DFT results

compound & symmetry & functional & spin moment per U atom [μB] & experiment \\
\hline
AuCu3-type UAl3 & - & PBE+D3 & 1.98 & - \\
UN & Fm-3m & optB86b-vdW & 1.05 & ordered moment = 0.75 μB (for U) \\
URu2Si2 & I4/mmm & optB88-vdW & 1.91 & ordered moment = 0.03 μB (for U, low temperature ordered moment) \\
U3Si & I4/mcm & vdW-DF2 & 0.78 & - \\
UAs2 & P4/nmm & PBE+D3 & 1.36 & ordered moment = 1.61 μB (for U) \\
USi3 & Pm-3m & HSEsol & 1.31 & - \\
AlB2-type UB2 & - & HSE06 & 1.09 & - \\
UB4 & P4/mbm & revPBE & 1.08 & - \\